compound, space group, system, functional, remark, result, lab value
Li2O, Pnma, "Re substituting for Li (3-fold site), 3.12% Re", MN15, doubtful, calculated max. energy gap near EF 4.905 eV, undoped Li2O (Fm-3m): optical gap = 6.6 eV (optical absorption)
BaMnGa₂Ge, P2/m, "Pb_Ge center, sublattice concentration 1/6", r²SCAN, doubtful, a-axis lattice constant 4.849 angstrom; lattice parameter b 4.825 angstrom; c-axis length 4.827 angstrom; mean dopant–neighbour distance over the 2 closest atoms 2.729 angstrom; relative change in volume per atom 8.521 %, -
PdAu3Sn6, P21/c, "(001) surface, 14.4 Å film", r²SCAN, -, density of states N(E) averaged over approximately EF ± 0.2 eV 0.386 states/eV per atom, -
Sc₃SiN, P4/mbm, "(100) face, t_film = 12.1 Å", r²SCAN, -, surface formation energy 1.45 J m-2, -